Simulation summary

When AlSiO₃ (space group #162) is calculated with PET-MAD-S 1.6 (machine-learned potential), the cell volume per atom is 10.7 A^3/atom. We ran HSEsol on kesterite Ag₂ZnSnTe₄ (under biaxial strain of +2.25% in the (001) plane) and found that its cell volume per atom is 31.5 A^3/atom. We ran WC on TaWGeSi3 (space group P4mm) and found that its cell volume per atom is 14.4 A^3/atom. When Cu₂CdPbS₂Te₂ (space group #42) (pressurized to 2 GPa) is calculated with MACE-MPA-0 (machine-learned potential), the cell volume per atom is 26.2 A^3/atom. We ran r2SCAN+SOC on HfWZr₂C₄ (space group #47) and found that its cell volume per atom is 12.1 A^3/atom. When Lu (lutecium) (space group #194) is calculated with PBEsol, the cell volume per atom is 27.5 A^3/atom. As measured, it has a volume of 29.50 Å³/atom (diffraction). When K₂MgH₃F (space group #71) (under biaxial strain of +1% in the (001) plane) is calculated with PET-MAD-S 1.6 (machine-learned potential), the cell volume per atom is 15.7 A^3/atom. When Ti₅Ta (space group #189) is calculated with OFR2, the cell volume per atom is 17.2 A^3/atom. When LiBaGaSb₂ (space group #119) is calculated with PBEsol, the cell volume per atom is 27.0 A^3/atom. When TaCu2 (space group I4/mmm) is calculated with HSE06, the cell volume per atom is 14.0 A^3/atom. We ran HSE06 on BiAlPAs (space group #160) and found that its cell volume per atom is 27.5 A^3/atom. When r-boron nitride (pressurized to 1 GPa) is calculated with GFN1-xTB (tight binding), the cell volume per atom is 8.7 A^3/atom. As measured, BN (F-43m) at ambient pressure has a volume of 5.91 Å³/atom (diffraction).